Simulation summary

Ag2Ga5 (space group R-3m) was studied in DFT-r2SCAN, where its imaginary part of the interband dielectric function at 3 eV equals 7.7 and its imaginary part of the interband dielectric function at 5 eV equals 2.0. Within r2SCAN+rVV10, La2YP2 (space group P4/mbm) is found to have an absorption cross section per unit volume of a small sphere in water from 400 to 700 nm of 11 μm²/μm³ and an absorption cross section per unit volume of a small sphere in water from 700 to 1350 nm of 11 μm²/μm³. Within DFT-r2SCAN, Eu3Ga5 (space group Cmcm, no. 63) is found to have a mean atoms-in-molecules (AIM) basin volume for Eu of 21.8 Å3 and a mean atoms-in-molecules (AIM) basin volume for Ga of 24.1 Å3. Cs3Sr2Br4Cl3 (space group Imm2, no. 44) was studied in DFT-HSE06, where its calculated minimum vertical gap between the valence and conduction bands equals 5.71 eV and its calculated band gap with SOC equals 5.58 eV. Within r2SCAN+U, Ba2Cu2FeO6 (space group R-3m, no. 166) is found to have a minimum copper–oxygen bond distance d_min of 1.81 angstrom, a minimum iron–oxygen bond distance d_min of 1.99 angstrom and a minimum barium–oxygen bond distance d_min of 2.77 angstrom. PtSiSb (space group Pbca, no. 61) was studied in DFT-r2SCAN, where its G-modulus equals 85.8 GPa, its Young modulus equals 212 GPa, its Poisson's ratio equals 0.24, its ρ equals 9.79 g cm⁻³, its bulk modulus equals 134 GPa and its universal elastic anisotropy (AU) equals 0.19. Ca2La3N4 (space group C2/m, no. 12) was studied in DFT-r2SCAN, where its G-modulus equals 48.7 GPa, its Young modulus equals 122 GPa, its Poisson's ratio equals 0.25, its ρ equals 5.13 g cm⁻³, its bulk modulus equals 80.8 GPa and its universal elastic anisotropy (AU) equals 0.16. Within DFT-r2SCAN, CrNiRh2 (space group P4/mmm, no. 123) is found to have a second-order elastic constant C11 of 328 GPa, a second-order elastic constant C12 of 145 GPa, a second-order elastic constant C13 of 147 GPa, a second-order elastic constant C33 of 298 GPa, a second-order elastic constant C44 of 159 GPa and a second-order elastic constant C66 of 161 GPa. BaFe2AsN2 (space group P2_1/m, no. 11) was studied in DFT-r2SCAN, where its density of states at the Fermi level equals 0.35 per eV per atom. CsAgMn2Cl6 (space group C2/c) was studied in r2SCAN+U+rVV10, where its Mn-site Vzz equals 3.07 ×10²¹ V/m², its EFG asymmetry parameter η at the Mn site equals 0.97, its absolute value of eQV_zz/h at the manganese nucleus equals 24.5 MHz and its Mn NQR frequency ν_NQR (highest line) equals 6.52 MHz. lithium triniobate (space group C2/c, no. 15) was studied in r2SCAN + spin-orbit coupling, where its band gap Eg including spin-orbit coupling (r2SCAN) equals 3.37 eV. Experimentally, LiNb3O8 (P21/c) has a band gap of 3.71 eV (powder, diffuse reflectance). Within DFT-r2SCAN, Ta5Au (space group Cmmm, no. 65) is found to have a plasma frequency ωp of 4.79 eV, an RMS Fermi velocity of 4.23 ×10⁵ m/s, a ρ0 × λ of 9.58 ×10⁻¹⁶ Ω m², a lowest plasma frequency ωp of 4.30 eV, a largest intraband plasma frequency of 5.30 eV and a ρλ product along the best axis of 7.98 ×10⁻¹⁶ Ω m². InNF (space group C2/m) was studied in r2SCAN+rVV10, where its formation energy from the elements equals -1.2 eV atom⁻¹. Ba3In4Bi2 (space group C2/m, no. 12) was studied in r2SCAN+rVV10, where its density of states at the Fermi level equals 0.20 per eV per atom. Within DFT-r2SCAN, La3Zn8In3 (space group Immm, no. 71) is found to have a (ρλ)_max (worst transport axis) of 40.4 ×10⁻¹⁶ Ω m². Within DFT-r2SCAN, SrMg2RhGa (space group P4/mmm, no. 123) is found to have a net magnetization of 0.1 μB per atom. Within r2SCAN+U+rVV10, cesium chromium tribromide (space group C2/c, no. 15) is found to have a minimum chromium–bromine bond distance d_min of 2.56 angstrom and a minimum cesium–bromine bond distance d_min of 3.74 angstrom. Within r2SCAN+rVV10, KAlH4P4O14 (space group P-1, no. 2) is found to have an absolute value of eQV_zz/h at the aluminum nucleus of 2.05 MHz and an Al NQR frequency ν_NQR (highest line) of 0.599 MHz. RbHgIrF6 (space group P312) was studied in DFT-r2SCAN, where its effective mass of holes in the a–b plane equals 28 mₑ. Within DFT-r2SCAN, MgGa8 (space group I4/mmm, no. 139) is found to have an unscreened Drude ħω_p of 9.26 eV, a lowest plasmon frequency of 13.65 eV, a plasmonic FOM (−Re ε/Im ε) at 633 nm of 2.7, a solar energy absorption of an opaque layer of 9 %, a T_lum (film thickness 10 nm) of 8 % and a width of the energy range where the principal components of Re ε differ in sign of 0.00 eV. Within DFT-r2SCAN, Ir2ZrGa (space group I4/mmm, no. 139) is found to have a bulk modulus of 227 GPa. SrIrGe (space group P63/mmc) was studied in DFT-r2SCAN, where its ε′(633 nm) equals -2.3 and its imaginary part of the dielectric constant at a wavelength of 633 nm equals 15. As2TeSe2 (space group R-3m, no. 166) was studied in r2SCAN+rVV10, where its formation energy from the elements equals 0.0 eV atom⁻¹. Within DFT-r2SCAN, Ag2AuTe3 (space group Immm, no. 71) is found to have a L* value of 67, a CIELAB a* (+ red, − green) of 38, a CIELAB b* of 2 and a CIELAB chroma of 38.